{"formula": "HfZrB4", "sg": "P6/mmm", "case": "1 + 1 superlattice", "xc": "HSE06", "compression modulus [GPa]": 257}
{"formula": "hcp nickel", "xc": "PBEsol+DMFT", "largest screened d-shell local moment in the paramagnetic phase [μB]": 0.325, "largest equal-time local magnetic moment of any d shell [μB]": 1.040, "mass enhancement factor": 2.263}
{"formula": "Ca₂InIr₂", "sg": "Immm", "xc": "r2SCAN", "lattice parameter a [Å]": 4.301, "lattice constant b [Å]": 5.841, "c-axis lattice parameter [Å]": 8.796, "ρ_calc [g/cm3]": 8.707, "average distance from each atom to its closest neighbor [Å]": 2.769, "mean interatomic distance between iridium and its 3 nearest neighbouring atoms [Å]": 2.648}
{"formula": "NbS2H", "case": "sheet", "xc": "r2SCAN+D3(BJ)", "formation energy from the elements [eV/atom]": -0.98}
{"formula": "GaPd₄ZnZr₂", "sg": "P6̄m2", "case": "superlattice period 2 + 2", "xc": "LDA", "remark": "doubtful: it includes the strain energy of another functional's geometry", "formation energy from the elements [eV/atom]": -0.74}
{"formula": "ordered Cs₀.₅Rb₀.₅HTe", "sg": "P2₁/m", "case": "superlattice period 2 + 2", "xc": "HSE06", "volume [Å^3/atom]": 38.7}
{"formula": "Al₂LaO₆Y", "sg": "P4/mmm", "case": "superlattice period 2 + 2", "xc": "PBEsol", "calculated band gap [eV]": 3.01}
{"formula": "AuGe₂La₂Zn", "sg": "P6̄m2", "xc": "SOGGA", "electronic density of states near the Fermi level (within about 0.4 eV) [states/eV per atom]": 0.657}
{"formula": "ordered Mo₀.₂₅W₀.₇₅", "sg": "Immm", "xc": "r2SCAN", "calculated band gap [eV]": 0.00}
{"formula": "Ag₂Ge₃Pd₂Sr₂Zn", "sg": "P4̄m2", "case": "superlattice period 1 + 1", "xc": "PBEsol+SOC", "electronic density of states near the Fermi level (within about 0.4 eV) [states/eV per atom]": 0.446}
{"formula": "WRh", "sg": "Pmma", "xc": "AM05", "formation energy from the elements [eV/atom]": -0.18}
{"formula": "AuGa₂Re", "sg": "Pmma", "xc": "PET-OMat-S (machine-learned potential)", "volume [Å^3/atom]": 16.5}
{"formula": "chalcopyrite MgSiP2", "sg": "I-42d", "lab value": "band gap = 2.34 eV (chalcopyrite, UV-vis-NIR transmittance)", "xc": "HSE06", "calculated band gap [eV]": 2.01}
{"formula": "Cr₄NbV", "sg": "F4̄3m", "case": "superlattice period 1 + 1", "xc": "r2SCAN", "ρ_calc [g/cm3]": 7.499, "average distance from each atom to its closest neighbor [Å]": 2.532, "lattice parameter a [Å]": 6.780, "mean interatomic distance between niobium and its 16 nearest neighbouring atoms [Å]": 2.842, "mean interatomic distance between vanadium and its 16 nearest neighbouring atoms [Å]": 2.842}
{"formula": "Cs₆Se₅Te", "sg": "P31m", "xc": "PBEsol", "remark": "doubtful", "mean electronic dielectric constant ε_∞": 4.021, "long-wavelength refractive index n_∞ averaged over polarisation directions": 2.005}
{"formula": "AgCdCuS₂Se₂Sn", "sg": "C2", "case": "superlattice period 1 + 1", "xc": "AM05", "calculated band gap [eV]": 0.00}